{"formula": "titanium technetium oxide TiTcO4", "sg": "P2/c", "xc": "r2SCAN+U", "atomic volume [Å3/atom]": 10.6}
{"formula": "indium gallium aluminum arsenide InGa2Al2As5", "sg": "C2", "xc": "r2SCAN+rVV10", "atomic volume [Å3/atom]": 23.6}
{"formula": "intermetallic TcCuAl2", "sg": "Fm-3m", "xc": "r2SCAN meta-GGA", "atomic volume [Å3/atom]": 13.3}
{"formula": "calcium platinum oxide Ca2Pt3O8", "sg": "R-3m", "xc": "r2SCAN+rVV10", "atomic volume [Å3/atom]": 13.1, "measured": "volume 13.13 Å³/atom (diffraction)"}
{"formula": "nickel manganese chromium selenide NiMn2Cr2Se6", "sg": "R-3", "xc": "r2SCAN meta-GGA", "atomic volume [Å3/atom]": 19.6}
{"formula": "lithium cobalt hydride LiCoH3", "sg": "Pm-3m", "case": "NM calculation", "xc": "r2SCAN meta-GGA", "atomic volume [Å3/atom]": 6.4}
{"formula": "chalcopyrite lithium aluminum ditelluride", "xc": "r2SCAN meta-GGA", "atomic volume [Å3/atom]": 30.2}
{"formula": "Ta6Co16Si7 G phase", "xc": "r2SCAN meta-GGA", "atomic volume [Å3/atom]": 11.9}
{"formula": "lithium gold arsenide Li2AuAs", "sg": "P3121", "xc": "r2SCAN meta-GGA", "atomic volume [Å3/atom]": 18.2}
{"formula": "magnesium cobalt fluoride MgCoF6", "sg": "R-3", "xc": "r2SCAN+U", "atomic volume [Å3/atom]": 11.2}
{"formula": "rubidium nickel iodide RbNiI3", "sg": "P63/mmc", "xc": "r2SCAN+rVV10", "atomic volume [Å3/atom]": 34.5}
{"formula": "ferroelectric RbH2AsO4", "xc": "r2SCAN meta-GGA", "atomic volume [Å3/atom]": 14.3}
{"formula": "RaCl2", "sg": "P4/nmm", "xc": "rev-vdW-DF2", "atomic volume [Å3/atom]": 31.7}
{"formula": "hafnium nickel antimonide Hf5NiSb3", "sg": "P63/mcm", "xc": "r2SCAN+rVV10", "atomic volume [Å3/atom]": 19.7}
{"formula": "potassium yttrium cobalt oxide KYCo2O5", "sg": "P4/mmm", "xc": "r2SCAN+U+rVV10", "atomic volume [Å3/atom]": 12.0}
{"formula": "Mn2Co4GaSn", "sg": "P4/mmm", "xc": "r2SCAN meta-GGA", "atomic volume [Å3/atom]": 12.3}
{"formula": "NaCaP", "sg": "Pnma", "xc": "r2SCAN+rVV10", "atomic volume [Å3/atom]": 22.6}
{"formula": "A-type Pr2O3", "sg": "P-3m1", "xc": "r2SCAN meta-GGA", "atomic volume [Å3/atom]": 15.9, "measured": "Pr2O3 (P321): volume 15.40 Å³/atom (diffraction)"}
{"formula": "Ag3AsS4", "sg": "Pmn21", "xc": "r2SCAN+rVV10", "atomic volume [Å3/atom]": 21.8, "measured": "volume 22.33 Å³/atom (diffraction)"}
{"formula": "MnO", "sg": "P3", "xc": "r2SCAN+U", "atomic volume [Å3/atom]": 13.5, "measured": "MnO (Fm-3m): volume 10.98 Å³/atom (diffraction)"}
{"formula": "silver barium gadolinium telluride AgBaGdTe3", "sg": "Cmcm", "xc": "r2SCAN meta-GGA", "atomic volume [Å3/atom]": 33.2}
{"formula": "LiRuF6", "sg": "R-3", "xc": "r2SCAN meta-GGA", "atomic volume [Å3/atom]": 12.3}
{"formula": "barium lanthanum thorium selenide BaLa2ThSe6", "sg": "Pmc21", "xc": "r2SCAN+rVV10", "atomic volume [Å3/atom]": 29.2}
{"formula": "gallium aluminum telluride GaAlTe3", "sg": "Pcca", "xc": "r2SCAN+rVV10", "atomic volume [Å3/atom]": 33.2}